{"formula": "Ga₃AlAs₄", "sg": "P3m1", "xc": "RPBE", "volume [Å³/atom]": 25.0}
{"formula": "InSc₂N₃", "sg": "P-3m1", "xc": "PBE", "volume [Å³/atom]": 12.0}
{"formula": "ScIn2GaO6", "sg": "R3", "xc": "PBEsol", "volume [Å³/atom]": 11.7}
{"formula": "BaSrHf₂O₆", "sg": "Fm-3m", "xc": "MACE-MPA-0 (machine-learned potential)", "volume [Å³/atom]": 14.5}
{"formula": "Co₂WCrO₈", "sg": "P2", "xc": "PBE", "volume [Å³/atom]": 9.6}
{"formula": "Zn₂SSe", "sg": "P4/mmm", "case": "2 GPa", "xc": "LDA", "volume [Å³/atom]": 16.3}
{"formula": "CoFePt₂", "sg": "P4/mmm", "xc": "PBEsol", "remark": "not the ground state", "volume [Å³/atom]": 13.0}
{"formula": "Ca₂SnSb", "sg": "Amm2", "xc": "PET-OMAD-S (machine-learned potential)", "volume [Å³/atom]": 28.8}
{"formula": "hexagonal lanthanum chloride", "case": "biaxial ε_∥ = -2.4%, (0001) plane", "xc": "CHGNet 0.3.0 (machine-learned potential)", "volume [Å³/atom]": 26.9}
{"formula": "Hg₄GeS₆", "sg": "Cc", "case": "biaxial ε_∥ = +1.5%, (001) plane", "xc": "PBE", "volume [Å³/atom]": 25.8}
{"formula": "Ag₂Se (silver selenide)", "sg": "Fm-3m", "case": "biaxial ε_∥ = +2.4%, (001) plane", "xc": "r²SCAN", "volume [Å³/atom]": 21.9, "experiment": "unstrained Ag2Se (P212121): volume 19.86 Å³/atom (290 K, diffraction)"}
{"formula": "rutile germanium dioxide", "sg": "P4₂/mnm", "case": "12 GPa", "xc": "PBEsol+D3(BJ)", "volume [Å³/atom]": 9.0, "experiment": "GeO2 (P42/mnm) at ambient pressure: volume 9.26 Å³/atom (diffraction)"}